DFT results

GGA-PBEsol run on GeHf2O6 (C222), pressure: 2 GPa finished: effective mass of electrons = 0.61 m_e
GFN1-xTB (tight binding) run on ordered W0.5Mo0.5S0.5Se1.5 (Cm), -1.6% (100) biaxial strain finished: harmonic average of the effective mass of holes over crystal directions = 1.462 m_e
PW91 run on intermetallic LuIn2Al (P4/mmm) finished: cell volume per atom = 22.5 A^3/atom
vdW-DF2 run on ordered Ga0.5Al0.5N (P3m1), pressure: 0.5 GPa finished: cell volume per atom = 11.8 A^3/atom
GGA-PBE run on ordered Mg0.6Zn0.4O (C2/m), +1.6% (001) biaxial strain finished: a-axis length = 10.21 Å, unit cell dimension b = 3.080 Å, c = 7.410 Å, ρ_calc = 4.697 g/cm³, mean nearest-neighbor separation = 2.111 Å, shortest Mg nearest-neighbour distance = 2.090 Å
LAK run on Na2H8AsPO10 (Pm), at 9 GPa (remark: doubtful: the cell isn't fully relaxed) finished: cell volume per atom = 8.4 A^3/atom
r2SCAN meta-GGA run on molybdenum disulphide (MoS2), atomically thin sheet finished: average in-plane Young's modulus of the sheet = 130.5 N/m
GGA-PBEsol run on hcp cobalt finished: a-axis length = 2.454 Å, c = 3.963 Å, ρ_calc = 9.470 g/cm³, mean nearest-neighbor separation = 2.436 Å; vs expt.: a = 2.5 Å, density = 8.9 g/cm³ (α, hexagonal)
WC run on copper nickel oxide CuNi2O4 (Fd-3m) (remark: doubtful) finished: density of states within about 0.4 eV of the Fermi energy = 0.541 states/eV per atom, spin polarization near EF = 49.42 %
DFT-LDA run on Sc2BN3 (P63mc) finished: effective mass of electrons = 0.39 m_e
DFT-LDA run on intermetallic CuPd2AuSn2 (P-3m1) finished: density of states within about 0.2 eV of the Fermi energy = 0.297 states/eV per atom
GGA-PBE run on ZnGeSi2N4 (I-4), pressure: 6 GPa finished: cell volume per atom = 11.2 A^3/atom
MACE-MPA-0 (machine-learned potential) run on Co2AlO4 (Fd-3m) finished: cell volume per atom = 10.1 A^3/atom
PET-OMat-S (machine-learned potential) run on PtCo7Ge7Si (Cm) finished: cell volume per atom = 13.5 A^3/atom
GGA-PBEsol run on Ru2NiGe2Si (P3m1), pressure: 12 GPa finished: (V − V0)/V0 = -4.840 %
GGA-PBEsol run on ordered Cd0.5Zn0.5O (P3m1) finished: ΔHf = -1.20 eV/atom
GGA-PBEsol run on intermetallic Ir3Co5 (Fmm2), -3.6% (100) biaxial strain finished: density of states within about 0.2 eV of the Fermi energy = 1.139 states/eV per atom, spin polarization near EF = -3.46 %, largest on-site spin moment = 1.437 μ_B, mean biaxial stress (tension positive) = -20.46 GPa
r2SCAN meta-GGA run on calcium vanadium iron oxide CaVFeO4 (Pnma) finished: largest on-site spin moment = 4.040 μ_B
GGA-PBE run on cadmium phosphide (Cd3P2) (Ia-3) finished: ρ_calc = 5.478 g/cm³, mean nearest-neighbor separation = 2.575 Å, a-axis length = 12.46 Å, average distance from the Cd site to its 4 nearest neighbors = 2.702 Å; vs expt.: Cd3P2 (P42/nmc): density = 5.6 g/cm³ (300 K, X-ray)
HSE06 hybrid DFT run on WSSe (P-6m2) finished: theoretical bandgap energy = 1.33 eV; vs expt.: WSSe (P3m1): optical gap = 1.84 eV (film, 1 layer, photoluminescence band centre)
r2SCAN meta-GGA run on ordered NiHf0.5Ti0.5O3 (R3), +0.8% (0001) biaxial strain finished: cell volume per atom = 10.7 A^3/atom
HSE06 hybrid DFT run on zinc-blende gallium(III) arsenide finished: theoretical lowest direct band-gap energy E_dir = 1.269 eV; vs expt.: band gap = 1.43 eV (sphalerite, at Γ)
revPBE run on ordered CdSe0.5S0.5 (Pmn21), +1% (001) biaxial strain finished: theoretical bandgap energy = 0.84 eV
GGA-PBEsol run on FeIr6Au (P4/mmm) finished: magnetic moment = 0.35 μB per atom